Within r2SCAN meta-GGA, orthorhombic SrPdNi [Imma] is found to have a volume of 18 Å³ per atom.

Within DFT-LDA, tetragonal Sc₃Rh₂Zn [P4/mmm] is found to have a volume of 16 Å³ per atom.

orthorhombic TiNbRu₃Ga [Amm2] (-3% uniaxial strain along [001]) was studied in HSE06 hybrid DFT, where its volume equals 14 Å³ per atom.

Within PBE0, cubic lithium hexafluoroniobate [Fm3̄m] is found to have a volume of 15 Å³ per atom.

Zr3Ti3AgIn [R3] was studied in HSE06 hybrid DFT, where its volume equals 20 Å³ per atom.

Within r2SCAN meta-GGA, Fr2LuAgI2Br4 [I4/mmm] is found to have a volume of 38 Å³ per atom.

tetragonal NbTi₂Ru₃ [P4/mmm] was studied in HSE06 hybrid DFT, where its volume equals 15 Å³ per atom.

RbTaF6 [Fm-3m] (+2% uniaxial strain along [001]) was studied in DFT (PBEsol), where its volume equals 27 Å³ per atom.

Within r2SCAN meta-GGA, orthorhombic La₂RuP [Amm2] is found to have a volume of 24 Å³ per atom.

orthorhombic WAlO₄ [Cmmm] was studied in HISS, where its volume equals 10 Å³ per atom. Experiment gives WAlO4 (C2/m) a volume of 9.78 Å³/atom (diffraction).

cubic Ti₄Si₃C [Pm3̄m] was studied in HSE06 hybrid DFT, where its volume equals 15 Å³ per atom.

Within DFT (PBEsol), FeNi4 [I4/m] is found to have a volume of 11 Å³ per atom.